According to MS-PBEl, YFe2Al2C (P4/mmm, No. 123) has a mean atomic volume of 14 A^3/atom.

According to PET-OMat-S (machine-learned potential), IrCoCuAl (F-43m, No. 216) has a mean atomic volume of 13 A^3/atom.

At the MACE-MPA-0 (machine-learned potential) level, Cd5Se3Te2 (R3m, No. 160) shows a mean atomic volume of 33 A^3/atom.

According to GFN1-xTB (tight binding), Be3HgTe4 (P-43m) (-1.5% biaxial strain in the (110) plane) has a mean atomic volume of 23 A^3/atom.

According to PET-MAD-S 1.6+D3(BJ) (machine-learned potential), Te2Se (R3m, No. 160) (at 1 GPa) has a mean atomic volume of 30 A^3/atom.

At the SevenNet-0 (machine-learned potential) level, MgSc2O4 (Cmce, No. 64) shows a mean atomic volume of 12 A^3/atom.

According to DFT-HSE06, RbCdYBr6 (P312) has a mean atomic volume of 39 A^3/atom.

At the AM05 level, Rb2CuAuC4 (Pmmm, No. 47) shows a mean atomic volume of 27 A^3/atom.

At the BLYP+D3(BJ) level, zinc-blende BN (under biaxial strain of -0.5% in the (111) plane) shows a mean atomic volume of 6 A^3/atom. Experiment gives unstrained BN (F-43m) a volume of 5.91 Å³/atom (diffraction).

According to PET-OMAD-S (machine-learned potential), Mg4NbPN6 (Cm, No. 8) has a mean atomic volume of 12 A^3/atom.

According to DFT-PBEsol, BaCaAuP (F-43m, No. 216) has a mean atomic volume of 26 A^3/atom.

At the DFT-r2SCAN level, LaYO3 (P21/m, No. 11) shows a mean atomic volume of 19 A^3/atom.

At the HISS level, Ga7PAs6 (I-4m2, No. 119) shows a mean atomic volume of 22 A^3/atom.

According to PET-MAD-S 1.6 (machine-learned potential), Ni2In-type Mg2Sn has a mean atomic volume of 23 A^3/atom. In the lab, Mg2Sn (Fm-3m) shows a volume of 25.73 Å³/atom (diffraction).

According to HSE12s, SrLaAu2P2 (P-3m1) (-3.6% uniaxial strain along [11-20]) has a mean atomic volume of 22 A^3/atom.

At the r²SCAN+D3(BJ) level, CAl4Cl6O (R3m, No. 160) shows a mean atomic volume of 26 A^3/atom.

At the PBE0 level, Cd2Be4S5Se (R3m, No. 160) shows a mean atomic volume of 18 A^3/atom.

According to Stillinger-Weber (force field), Cd2SeS (P-4m2, No. 115) ((1+1) SL) has a mean atomic volume of 26 A^3/atom.

At the DFT-PBEsol level, In3NPAs (P3m1, No. 156) (at 1 GPa) shows a mean atomic volume of 22 A^3/atom.

At the MACE-MPA-0 (machine-learned potential) level, MgCdHg2S4 (Pm, No. 6) shows a mean atomic volume of 26 A^3/atom.

According to AM05, GaAlP2 (P-4m2, No. 115) has a mean atomic volume of 20 A^3/atom.

According to DFT-r2SCAN, TaVW2 (Imm2) has a mean atomic volume of 16 A^3/atom.

According to DFT (LDA), Hf4ZrS9Te (P3m1, No. 156) has a mean atomic volume of 21 A^3/atom.

At the HSEsol level, In4As3Sb (R3m, No. 160) shows a mean atomic volume of 29 A^3/atom.